Computed values

With DFT-LDA, we obtain for the (110) face of ordered Hf$_{0.5}$Zr$_{1.5}$Au (space group P4mm, no. 99) (9.2 Å film) an electronic DOS in a window of about ±0.2 eV centered on the Fermi energy of 1.399 states/eV per atom.
Calculations on La substituting for Ta in TaMoN (space group P4/nmm) (12.5% La) with r²SCAN+SOC yield an electronic DOS in a window of about ±0.4 eV centered on the Fermi energy of 0.261 states/eV per atom.
With WC, we obtain for a neutral vacant zinc site in ZnAs$_{2}$ (space group I4$_{1}$22, no. 98) (24-atom cell, As-rich) a defect formation enthalpy ΔH$_{f}$ of 1.77 eV.
With mTASK, we obtain for WMoS$_{2}$Te$_{2}$ (space group Pmm2, no. 25) a calculated maximum bandgap in the neighbourhood of the Fermi energy of 0.988 eV and a calculated gap between the highest occupied and lowest unoccupied levels of 0.988 eV.
With DFT (r2SCAN), we obtain for Ir3InAl2 (space group P4/mmm) a unit-cell parameter a of 2.985 Å and a lattice constant c of 9.799 Å.
With r²SCAN+D4, we obtain for a neutral vacant nitrogen site in Ca$_{2}$NCl (space group P6$_{3}$/mmc, no. 194) (32-atom cell, from the pure elements) a defect formation enthalpy ΔH$_{f}$ of 4.61 eV.
Calculations on Mg$_{2}$CdHgTe$_{3}$Se (space group P1, no. 1) with DFT (r2SCAN) yield a K$_{0}$ of 41 GPa.
With mBEEF, we obtain for a neutral vacant iodine site in AuI (space group C2/m, no. 12) (32-atom cell, I-rich) (remark: doubtful: it includes the strain energy of another functional's geometry) a defect formation enthalpy ΔH$_{f}$ of 1.80 eV.
With DFT (PBEsol), we obtain for the (001) face of UAsS (space group P4/nmm, no. 129) (7.9 Å film) an electronic DOS in a window of about ±0.2 eV centered on the Fermi energy of 1.897 states/eV per atom, a spin polarization ratio near the Fermi energy of 82.85 % and a largest single-site spin moment (m$_{max}$) of 2.048 μB.
Calculations on a two-dimensional structure of ordered In$_{0.5}$Ga$_{0.5}$Se (space group C2/m, no. 12) (2 layers) with HSE12 yield a calculated minimum direct band gap of 2.414 eV.
With rVV10, we obtain for a neutral vacant bromine site (site 1 of 3) in MoBr$_{4}$ (space group C2/m, no. 12) (30-atom cell) (remark: doubtful: the moment doesn't fit the electron count, so bands are partly filled on this k-mesh) a total spin moment per cell of 6.398 μB and a largest single-site spin moment (m$_{max}$) of 1.568 μB.
With DFT (r2SCAN), we obtain for Mn$_{2}$AlB$_{2}$ MAB phase an electronic DOS in a window of about ±0.4 eV centered on the Fermi energy of 0.391 states/eV per atom, a spin polarization ratio near the Fermi energy of 45.37 % and a largest single-site spin moment (m$_{max}$) of 0.537 μB. In the lab, it shows an ordered moment of 0.71 μB (for Mn, at 1.6 K, by neutron diffraction).
Calculations on tantalum-site zirconium in HfTaAg (space group P4/nmm, no. 129) (1 in 8) with optB88-vdW yield an electronic DOS in a window of about ±0.4 eV centered on the Fermi energy of 0.832 states/eV per atom.
With r²SCAN+rVV10, we obtain for a neutral As vacancy (site 2 of 6) in InAl7As8 (space group Pmm2) (32-atom cell) a largest single-site spin moment (m$_{max}$) of 0.088 μB.
Calculations on silicon-site tin in LiSr$_{2}$SiO$_{4}$F (space group P2$_{1}$/m, no. 11) (1 in 4) with DFT (r2SCAN) yield a substitution energy of 6.39 eV.
Calculations on TiRhZn (space group P$\bar{3}$m1, no. 164) with r²SCAN+rVV10 yield an atomic volume of 14.3 Å^3/atom.